Simulation summary

GGA-PBEsol run on Ba4Ag8SnBiAs6 in I-42m finished: calculated electronic band gap = 0.0 eV
r²SCAN run on BaMg2Bi2 in I4/mmm, (101) surface, 4.4 Å film finished: calculated electronic band gap = 1.0 eV
HSE run on perite PbBiO2Cl(110) surface, 20.4 Å film finished: calculated electronic band gap = 3.2 eV; vs measured: PbBiO2Cl (Cmcm): optical gap 2.45 eV (at an unstated temperature, by diffuse reflectance, on a powder)
HSE run on Au2Ag3Zn6, slab model of the (001) surface, about 10 Å thick (on the ordered crystal's own axes), with Hg for the outermost Au finished: calculated electronic band gap = 0.0 eV
r2SCAN+SOC run on WTi2VC4(11-20) surface in #160, 4.5 Å film finished: calculated electronic band gap = 0.0 eV
TM run on Ra2LaOsO6(110) surface in #225, 12.2 Å film (remark: not the ground state) finished: calculated electronic band gap = 0.0 eV
HSE run on Hf4SbAs2P in P-6m2, (11-20) surface, 9.4 Å film finished: calculated electronic band gap = 0.0 eV
vdW-DF-C09 run on TiV3(001) surface in #63, 8.4 Å film finished: calculated electronic band gap = 0.0 eV
HSE run on Ta2Mo in #123 finished: calculated electronic band gap = 0.0 eV
HSE run on AgAu3In8 in #89 finished: calculated electronic band gap = 0.0 eV
GGA-PBEsol run on tantalum diarsenide (TaAs2) in #12, (010) face, 10.1 Å film finished: calculated electronic band gap = 0.0 eV
PBEsol+DMFT run on MgLa2FeS6 in R-3 finished: calculated electronic band gap = 0.0 eV
HSE run on AgInTeSe in #24 finished: calculated electronic band gap = 1.0 eV
r²SCAN run on UTcC2(001) surface in #62, 11.0 Å film finished: calculated electronic band gap = 0.0 eV
GGA-PBEsol run on MgAl2Se2S2 in #5 finished: calculated electronic band gap = 2.4 eV
HSE run on ZrNiSi in #186 finished: calculated electronic band gap = 0.0 eV